Simulation summary

Q: What does SCAN give for Pb2HgSn2Te5 (#99)?
A: The theoretical energy band gap is 0.00 eV.

Task: estimate the MACE-MPA-0 (machine-learned potential) result for rhombohedral Sb (#166) (at 4 GPa) (remark: without LO-TO splitting).
Answer: highest Γ-point phonon frequency 118 1/cm
When Sb (R-3m) at ambient pressure is measured, the highest zone-centre phonon is 150.8 cm⁻¹ (single crystal, 290 K, femtosecond pump-probe reflectivity).

Task: estimate the GGA-PBEsol result for ordered Sn0.875Si0.125 (#156) (+1.5% biaxial strain in the (0001) plane).
Answer: mean atomic volume 33.6 A^3/atom

Task: estimate the GGA-PBE result for SrZrO3 (#221) (on the lattice of SrTiO3) (remark: without LO-TO splitting).
Answer: highest Γ-point phonon frequency 760 1/cm

Q: What does GGA-PBEsol give for ordered AlP0.5As0.5 (#115) (on the lattice of Ga2PAs)?
A: The theoretical energy band gap is 1.08 eV.

Q: What does r²SCAN give for O3-type NaCoO2 (+2.4% uniaxial strain along [1-100])?
A: The a is 2.933 Å, the c is 15.36 Å, the density is 5.035 g/cm³, the average nearest-neighbor distance is 2.029 Å, the shortest Co–neighbor distance in the first coordination shell is 1.937 Å and the largest Co–ligand distance in the first coordination shell is 1.959 Å.
In the lab, unstrained NaCoO2 (O3 three-layer trigonal, R-3m) shows a = 2.889, c = 15.609 Å (single crystal, hexagonal setting, single-crystal diffraction).

Q: What does PET-OMat-S (machine-learned potential) give for Ga4Te (P-421c) (remark: doubtful: it relaxed to a cell whose proportions differ from the given one's by over 8%)?
A: The lowest zone-centre optic mode frequency (negative when imaginary) is -34.87 1/cm.

Q: What does GGA-PBEsol give for CoMoGe2 (P21)?
A: The DOS within ~0.2 eV of E_F is 0.851 states/eV per atom.

Task: estimate the PW91 result for La2YTaO7 (#65).
Answer: theoretical min. direct gap 3.420 eV

Q: What does GGA-PBEsol give for ZrGeSi2O8 (Cmm2)?
A: The directional harmonic mean hole mass ⟨1/m_h*⟩⁻¹ is 1.683 m0.

Task: estimate the GGA-PBE result for HgSiBi2 (#156).
Answer: DOS within ~0.2 eV of E_F 0.498 states/eV per atom and avg. Fermi velocity v_F 4.718 10⁵ m/s

Q: What does r²SCAN give for Zr3Si3N8 (P-6) (on the lattice of Ge3Si3N8) (remark: doubtful)?
A: The directional harmonic mean hole mass ⟨1/m_h*⟩⁻¹ is 0.760 m0.

Task: estimate the PET-OMat-S (machine-learned potential) result for PbRuAs2 (R3m) (at 4 GPa).
Answer: mean atomic volume 24.5 A^3/atom

Q: What does GGA-PBE give for ordered Ta0.5Nb0.5Te4 (#89)?
A: The formation energy is -0.29 eV per atom.

Q: What does PET-MAD-S 1.6+D3(BJ) (machine-learned potential) give for Ga4TeSe3 (P3m1) (-2% biaxial strain in the (0001) plane) (remark: without LO-TO splitting)?
A: The highest Γ-point phonon frequency is 311 1/cm.

Task: estimate the revPBE result for L12 Pt3Pb (#221).
Answer: theoretical energy band gap 0.00 eV

Task: estimate the HSE03 result for Mg2TiSiO6 (#146).
Answer: theoretical energy band gap 4.99 eV

Q: What does r²SCAN give for ThHg2 (#194) (-2.4% biaxial strain in the (10-10) plane)?
A: The mean atomic volume is 25.3 A^3/atom.
In the lab, unstrained ThHg2 (P63/mmc) shows a volume of 25.12 Å³/atom (diffraction).

Q: What does GGA-PBE give for Cs2SnBr2I4 (#44) (-0.8% uniaxial strain along [001])?
A: The theoretical min. direct gap is 0.517 eV.
When Cs2SnBr2I4 (alloy, Fm-3m) is measured, the band gap is 1.4 eV (film, from diffuse reflectance spectra).

Q: What does TPSS give for ordered In0.75Ga0.25Se (#121)?
A: The formation energy is -0.50 eV per atom.

Task: estimate the GGA-PBE result for Fe2Co3Pt3 (#115) (+0.8% biaxial strain in the (001) plane).
Answer: magnetization M 1.54 μB/atom

Q: What does MACE-MPA-0 (machine-learned potential) give for TaGeSi (I4mm)?
A: The lowest zone-centre optic mode frequency (negative when imaginary) is 138.8 1/cm.

Task: estimate the LDA result for Al4HfZrC5 (R3m) (at 3 GPa).
Answer: mean atomic volume 11.4 A^3/atom

Q: What does SevenNet-l3i5 (machine-learned potential) give for 3C-SiC (F-43m)?
A: The mean atomic volume is 10.5 A^3/atom.
In experiments on SiC (F-43m), the volume is 10.35 Å³/atom (diffraction).